optB88-vdW predicts that LiMg3La2Pd4 (space group C222) has a formation energy of -0.69 eV per atom.
Experimentally, unstrained PtMn (P4/mmm) has an ordered moment of 4.3 μB (powder, for Mn, 295 K, neutron diffraction). rev-vdW-DF2 predicts that L10 PtMn (+1.6% [001] uniaxial strain) (remark: doubtful: the run may have ended in a false, metastable or unconverged electronic or spin state) has a density of states within about 0.4 eV of the Fermi level of 0.579 states/eV per atom and a largest spin moment on one atom of 3.595 μB.
DFT (PBEsol) predicts that Ca3AlN3 (space group P4/mmm) has a bulk modulus of 79 GPa.
PET-OMat-S (machine-learned potential) gives YCu3P (space group P4mm) a lowest optical phonon at the zone centre (negative if imaginary) of 111.4 cm⁻¹.
r²SCAN+D3(BJ) gives Ba2MgInZn2Ga4 (space group C222) a density of states within about 0.4 eV of the Fermi level of 0.366 states/eV per atom and an energy of mixing from BaMgZnGa2 and BaInZnGa2 in the I-4m2 structure of -12.21 meV/atom.
PET-MAD-S 1.6 (machine-learned potential) gives CaPbSe2 (space group Cmmm) a volume of 28.0 Å³ per atom.
HSE06+D3(BJ) gives Nb2CP2 (space group C2/m) an elastic Debye temperature of 664.1 K.
DFT (PBEsol) gives MgHgSi2As3P (space group P1) a mean electron effective mass of 0.11 electron masses.
In experiments on unstrained TeO3 (VF3-type rhombohedral (phase I, beta-TeO3), R-3c), the band gap is 3.25 eV (powder). rMS-RPBEl gives TeO3 (space group R-3c) (-1.6% biaxial strain in the (10-10) plane) a calculated band gap of 1.56 eV.
WC gives Ti4GePN2 (space group P-6m2) a formation energy of -1.47 eV per atom.
As measured, unstrained VRu (Pm-3m) has a volume of 13.37 Å³/atom (diffraction). PET-OMAD-S (machine-learned potential) predicts that B2 VRu (space group Pm-3m) (under biaxial strain of -3% in the (111) plane) has a volume of 12.7 Å³ per atom.
HSE06 hybrid DFT predicts that TlIn4I4Br (space group Immm) has a calculated band gap of 1.94 eV.
r²SCAN+rVV10 gives Zr2As (space group I4/mmm) (at p = 16 GPa) a density of states within about 0.2 eV of the Fermi level of 0.498 states/eV per atom.
r2SCAN meta-GGA gives Ag4TiSe4 (space group I-42m) a volume of 24.9 Å³ per atom.
GW (G₀W₀@r²SCAN) predicts that ZnCd4SSe4 (space group Imm2) ([100], [010] shear strain component = +1.5%) has a calculated band gap of 1.63 eV.
In experiments on unstrained TaNO (C2/m), the volume is 13.51 Å³/atom (diffraction). DFT (PBEsol) gives TaNO (space group C2/m) (under biaxial strain of -0.8% in the (001) plane) a volume of 13.2 Å³ per atom.